Calculated properties

With vdW-DF-cx, we obtain for NaAgLiSb [P63mc, #186] a bulk modulus of 36 GPa.
Calculations on InGa2NAs2 [Cm] with r²SCAN yield a volume of 19.9 Å³/atom.
Calculations on NbFeSb [F-43m, #216] (-1% (001) biaxial strain) with PBEsol+SOC yield a computed band gap of 0.48 eV. Experiment gives unstrained NbFeSb (F-43m) a band gap of 0.41 eV (room-temperature FTIR reflectance).
Calculations on Zn3Ag3Al2 [P-62m, #189] with PET-OMAD-S (machine-learned potential) yield a volume of 15.8 Å³/atom.
Calculations on Pd3PtS4 [Fmmm] with r²SCAN yield a mean distance from Pd to its 4 nearest neighbours of 2.331 Å.
Calculations on LaLuScCu3 [I4/mmm] with MACE-MPA-0 (machine-learned potential) yield a shear modulus (Hill average) of 33.81 GPa, a Young's modulus (Hill average) of 87.41 GPa, an elastic constant C11 of 119.3 GPa, an elastic constant C12 of 35.07 GPa, an elastic constant C13 of 50.01 GPa and an elastic constant C33 of 125.2 GPa.
With GGA-PBEsol, we obtain for Mg3SnS4 [P4/mmm, #123] ([100]–[001] shear strain: +5.4%) (remark: without LO-TO splitting) a highest zone-center phonon frequency of 304 cm-1.
Calculations on CuAlTe2 [Pm] (at 1.5 GPa) with r²SCAN+D3(BJ) yield a lattice constant a of 4.048 Å, a lattice constant b of 4.045 Å, a lattice constant c of 6.043 Å, a density of 5.802 g/cm³, a mean distance to the nearest neighbour of 2.626 Å and a shortest distance from Al to its first shell of neighbours of 2.628 Å. Experiment gives CuAlTe2 (chalcopyrite, I-42d) at ambient pressure a density of 5.5 g/cm³.
Calculations on ScInZnSe3 [Cmcm, #63] (under biaxial strain of +2% in the (010) plane, other dimensions fixed) with r²SCAN (remark: without LO-TO splitting) yield a highest zone-center phonon frequency of 255 cm-1.
Calculations on Ag2CdI4 [I-42m] with r²SCAN+D4 yield a static dielectric constant of 6.4.
Calculations on Mo2S3Se [Pm] with LDA (remark: doubtful: it includes the strain energy of another functional's geometry) yield a formation energy of -0.91 eV/atom.
With GGA-PBEsol, we obtain for Hf3ZrGa2C2 [P3m1] (remark: without LO-TO splitting) a highest zone-center phonon frequency of 605 cm-1.
With HSE, we obtain for RbTlI2O6 [Pm, #6] (cell parameters taken from KRbI2O6) (remark: without LO-TO splitting) a highest zone-center phonon frequency of 830 cm-1.
With PET-OMat-S (machine-learned potential), we obtain for ZrTa2Mo6 [P-31m, #162] (remark: without LO-TO splitting) a highest zone-center phonon frequency of 215 cm-1.
With r²SCAN, we obtain for CaLaCu2As2 [P-3m1, #164] a volume of 20.7 Å³/atom.
Calculations on Ge2SiN4 [Imma, #74] with GGA-PBEsol yield a lowest optical phonon at the zone centre (negative if imaginary) of 176.1 cm⁻¹, a mean lattice thermal conductivity at 300 K of 54.87 W/(m K) and a mean lattice thermal conductivity at 300 K with a single isotope of each element of 58.77 W/(m K).
With GGA-PBEsol, we obtain for AlGa3S2Te4 [P1, #1] a volume of 28.1 Å³/atom.
Calculations on 9R-ZnS with AM05 yield a computed smallest direct gap of 2.224 eV. In the lab, ZnS (sphalerite, F-43m) shows a band gap of 3.8 eV (p-type).
With GGA-PBEsol, we obtain for SrCa3Sb8 [Cm, #8] a volume of 28.0 Å³/atom.
With GGA-PBEsol, we obtain for HgSc2Se4 [P-42m] an elastic Debye temperature of 139.8 K.
With MACE-MPA-0 (machine-learned potential), we obtain for Ga3AlP3Sb [Amm2] an elastic Debye temperature of 347.1 K.
Calculations on AgMnInTe3 [P1, #1] with GGA-PBEsol yield an elastic Debye temperature of 156.2 K.
With r²SCAN, we obtain for RbCs2K2F5 [C2/m, #12] a volume of 22.8 Å³/atom.
Calculations on LiSeSbS [Pm] with rev-vdW-DF2 yield a shear modulus (Hill average) of 15.40 GPa, a Young's modulus (Hill average) of 39.76 GPa, a Poisson's ratio (Hill average) of 0.291, a longitudinal speed of sound in a polycrystal of 3.526 km/s, a transverse speed of sound in a polycrystal of 1.914 km/s and an elastic Debye temperature of 221.4 K.
With SG4, we obtain for AlO [Imm2, #44] a lowest optical phonon at the zone centre (negative if imaginary) of 162.3 cm⁻¹.
Calculations on Ga3P2Sb [I-4m2, #119] (1.5 GPa) with PET-MAD-S 1.6+D3(BJ) (machine-learned potential) yield a mean lattice thermal conductivity at 300 K of 27.30 W/(m K), a lattice thermal conductivity across the c axis at 300 K of 30.98 W/(m K) and a mean lattice thermal conductivity at 300 K with a single isotope of each element of 28.41 W/(m K).
Calculations on Ti3Mo2Zr3C8 [P3m1, #156] with LDA yield a density of states within about 0.4 eV of the Fermi level of 0.539 states/eV per atom.
Calculations on ZnAl2SnN4 [I-4, #82] with GGA-PBEsol (remark: without LO-TO splitting) yield a highest zone-center phonon frequency of 701 cm-1.
Calculations on CdAs2 [I4122] (-0.75% uniaxial strain along [110]) with GGA-PBEsol yield a volume of 24.5 Å³/atom.
Calculations on MgPdAu6 [I4/mmm, #139] with GGA-PBEsol yield a bulk modulus of 158 GPa.
Calculations on CsLi2P [R-3m, #166] with PET-OMat-S (machine-learned potential) yield a bulk modulus of 20 GPa.
With GGA-PBEsol, we obtain for In2Al2As3Bi [Amm2, #38] a computed band gap of 0.00 eV.